First-principles data

- BaMg₂₇B₄₈ [P-62m]: r²SCAN theoretical band gap 0.00 eV
- cadmium chloride [P-3m1]: HSE06+D3 mean atomic volume 24.3 A^3/atom [measured: CdCl2 (R-3m): volume 24.94 Å³/atom (diffraction)]
- La₄GaN₅ [Cmc2₁]: r2SCAN+rVV10 bulk modulus B 97 GPa
- RaSnO₃ [Pm-3m]: r2SCAN+rVV10 G 103 GPa, Young's modulus E 253 GPa
- NaNdO₂ [I4₁/amd]: r²SCAN (remark: 4f moments left out) total magnetic moment per atom 0.00 μB per atom
- Heusler Ni₂TaAl: r²SCAN total magnetic moment per atom 0.00 μB per atom
- Al₅Ge(1 3 1) [Cmmm]: r²SCAN specific surface energy 0.75 J m⁻²
- NaSi13C12H9 [P1]: r²SCAN ρ 2.18 g cm⁻³, crystal binding energy relative to isolated atoms 5.19 eV per atom
- AlV₄S₈ [R3m]: r²SCAN ρ 3.55 g cm⁻³, energy above the convex hull of competing phases 19 meV/atom, crystal binding energy relative to isolated atoms 4.71 eV per atom
- In17RuNbMo2O36 [P1]: r²SCAN total magnetic moment per atom 0.07 μB per atom
- Cu2RuO5 [I4mm]: r2SCAN+U+rVV10 energy cost of exfoliation per unit area (ΔE_exf) 11.6 meV/Å^2, exfoliation energy excluding the vdW contribution 2.7 meV/Å^2
- LiScTe₂(10-13) [P-3m1]: r²SCAN specific surface energy 0.38 J m⁻²
- V2Ni2Pt [Immm]: r²SCAN largest atomic magnetic moment 0.72 μ_B, saturation magnetic polarisation Js 0.00 T, abs(P(EF)) 0.00 %, E(lowest non-FM order) − E(FM) -5 meV per magnetic atom
- LaMn₂AuTe₂O₁₂ [P-1]: r2SCAN+U G 31 GPa, Young's modulus E 81 GPa
- YBiMg6O9 [P21/m]: r2SCAN+U mean atomic volume 11.5 A^3/atom
- BiGaSe3 [Ama2]: r2SCAN+rVV10 mean atomic volume 29.0 A^3/atom
- NaYZr₂N₄ [R-3m]: GGA-PBEsol total magnetic moment per atom 0.00 μB per atom
- LaAgTa₂O₇ [P4₁22]: r²SCAN bulk modulus B 179 GPa
- ordered CdSe₀.₇₅S₀.₂₅ [Pmn2₁], neutral Se-site vacancy, Se-rich: r2SCAN+rVV10 ΔEf 2.92 eV
- β-Ba₃Ge₄: r²SCAN total magnetic moment per atom 0.00 μB per atom
- Tb₃AsSe₃ [I4₁32]: HSE (remark: 4f levels left out) theoretical band gap 0.98 eV
- keithconnite (Pd₂₀Te₇), (0001) surface plane: r²SCAN specific surface energy 0.85 J m⁻²
- NaBeSb [P6₃/mmc]: r2SCAN+rVV10 total magnetic moment per atom 0.00 μB per atom
- Mn2AlO6 [Pbcn]: r²SCAN largest atomic magnetic moment 2.41 μ_B, saturation magnetic polarisation Js 0.72 T, abs(P(EF)) 100 %, E(lowest non-FM order) − E(FM) 11 meV per magnetic atom
- Na₁₅AuMo₈O₃₂(0 0 1) [C2/m], another cut: r²SCAN specific surface energy 0.56 J m⁻²
- CaSb [P6₃/mmc]: r²SCAN ρ 4.14 g cm⁻³, energy above the convex hull of competing phases -19 meV/atom, crystal binding energy relative to isolated atoms 3.40 eV per atom, total DOS at the Fermi energy 0.26 per eV per atom
- ScZrW₂MoC₅ [Pm]: r²SCAN ρλ 19.1 10⁻¹⁶ Ω m², ρ0λ along the optimal transport axis 13.3 10⁻¹⁶ Ω m², product of bulk resistivity and mean free path along the least favourable axis 82.2 10⁻¹⁶ Ω m², spin polarization of the current (negative for minority spin) 0.00 %
- Ce₃Ni₃Sb₄(1 1 0) [I-43d]: RPBE RPBE adsorption energy of CH 1.79 eV
- Ca₄MgTe₃Se₂ [Immm]: r²SCAN static relative permittivity εr screening a point charge 15.6
- Ba₂CaZrH₂O₄ [P4/mbm]: r²SCAN total magnetic moment per atom 0.00 μB per atom
- Cs6PtGa4S10 [P-1]: r²SCAN heat of formation -1.22 eV per atom
- TaSe₂Br₂ [C2/m]: r2SCAN+D4 bulk modulus B 25 GPa